DFT results

tetragonal Fe<sub>5</sub>Pt<sub>3</sub> [P4/mmm, no. 123] by BEEF-vdW (remark: doubtful: it includes the strain energy of another functional's geometry) → E<sub>form</sub> -0.11 eV atom⁻¹
tetragonal YLu<sub>2</sub>Au<sub>3</sub> [P4/mmm, no. 123] by WC → average DOS within approximately ±0.2 eV of the Fermi level 0.512 states/eV per atom
tetragonal MnGaAl<sub>2</sub> [I4/mmm, no. 139] by MACE-MPA-0 (machine-learned potential) → E<sub>form</sub> -0.17 eV atom⁻¹
hexagonal LiGdSn [P6<sub>3</sub>mc, no. 186] by PBE+U → E<sub>form</sub> -0.65 eV atom⁻¹
orthorhombic YGa<sub>2</sub> [Cmcm, no. 63] by MACE-MPA-0 (machine-learned potential) (remark: doubtful: it relaxed to a cell whose proportions differ from the given one's by over 8%) → atomic volume 21.5 A^3/atom [observed: YGa2 (P6/mmm): volume 21.05 Å³/atom (diffraction)]
tetragonal Fe<sub>4</sub>Pd<sub>4</sub>Co<sub>5</sub> [I4/m, no. 87] by EAM (force field) → K<sub>0</sub> 167 GPa
trigonal PbMnWO<sub>6</sub> [P312, no. 149], spins up-down-up-down by DFT-PBEsol → mean NN distance 1.966 Å
tetragonal ordered Ni<sub>3</sub>Si<sub>0.5</sub>Ge<sub>0.5</sub> [P4/mmm, no. 123] by DFT-r2SCAN → cell parameter a 3.500 Å, c-axis lattice parameter 7.003 Å, mass per unit volume 8.769 g/cm^3, mean NN distance 2.450 Å, minimum first-shell distance around Si 2.442 Å, maximum distance from Si to its first-shell neighbors 2.475 Å
orthorhombic Pt<sub>3</sub>PdNi<sub>4</sub> [Pmm2, no. 25] by DFT-PBEsol → average DOS within approximately ±0.2 eV of the Fermi level 1.579 states/eV per atom, degree of spin polarisation around E<sub>F</sub> -49.93 %, largest atomic spin magnetic moment 0.762 Bohr magnetons
tetragonal Na<sub>5</sub>PO<sub>4</sub>Te [P4/nmm, no. 129] by DFT-PBEsol → electron effective mass 0.36 m₀
C4H5N3O2 [P1], at 4 GPa by HSE06+D3 → calculated E<sub>g</sub> 2.89 eV
orthorhombic ordered PbS<sub>0.25</sub>Se<sub>0.5</sub>Te<sub>0.25</sub> [F222, no. 22] by DFT-r2SCAN → E<sub>onset</sub> (α = 10 μm⁻¹) 1.676 eV, reflectance (589 nm) 53.66 %, n at 589 nm 5.796, k at 193 nm 1.285
Nb6MnMg [Pm-3] by PET-OMat-S (machine-learned potential) → atomic volume 17.5 A^3/atom
monoclinic Hf<sub>2</sub>TeOH<sub>2</sub>Br<sub>2</sub> [Pm, no. 6] by rev-vdW-DF2 → E<sub>form</sub> -1.44 eV atom⁻¹
trigonal diiron silicide [P-3m1, no. 164] by DFT (LDA) → magnetic moment 0.64 Bohr magnetons per atom
tetragonal Cs<sub>2</sub>AgBr<sub>7</sub> [I4/mmm, no. 139] by DFT-HSE06 (remark: doubtful) → hole eff. mass (directional harmonic avg.) 0.673 m₀